Simulation summary

Formula & Symmetry & System & experiment & Method & Remark & Result \\
\hline
2H-WSe2 & P63/mmc & - & highest zone-centre phonon 310 cm⁻¹ (resonant Raman scattering) & PET-OMAD-S+D3(BJ) (machine-learned potential) & without LO-TO splitting & highest-frequency Γ mode without LO–TO splitting 313 cm^-1 \\
Cu$_{2}$CdSnSTe$_{3}$ & Cm & - & - & HISS+SOC & - & calculated lowest direct band-gap energy E$_{dir}$ 1.048 eV \\
RbBeAs & P-6m2 & - & - & MACE-MPA-0 (machine-learned potential) & - & volume per atom 25 A^3/atom \\
SiSb$_{2}$Se$_{4}$ & R$\bar{3}$m & - & - & HSE06 & - & calculated E$_{g}$ 0.4 eV \\
Nb$_{4}$Rh$_{4}$Ga$_{2}$BiSb & I$\bar{4}$ & - & - & PET-MAD-S 1.6 (machine-learned potential) & - & enthalpy of formation -0.5 eV per atom \\
Ga4AlSb4As & I-4m2 & - & - & MACE-MPA-0 (machine-learned potential) & - & C$_{44}$ 36.68 GPa; Poisson's ratio (Voigt–Reuss–Hill average) 0.280; Vickers hardness (empirical model) 3.967 GPa; speed of sound (longitudinal, polycrystalline) 4.130 km s⁻¹; shear sound speed (polycrystalline) 2.283 km s⁻¹; θ$_{D}$^el 247.7 K \\
In4AsBi3 & Pmm2 & - & - & HISS & - & volume per atom 35 A^3/atom \\
Ti2CN4 & P-3m1 & on the lattice of Hf2CN4 & - & HSE06 & - & calculated E$_{g}$ 1.6 eV \\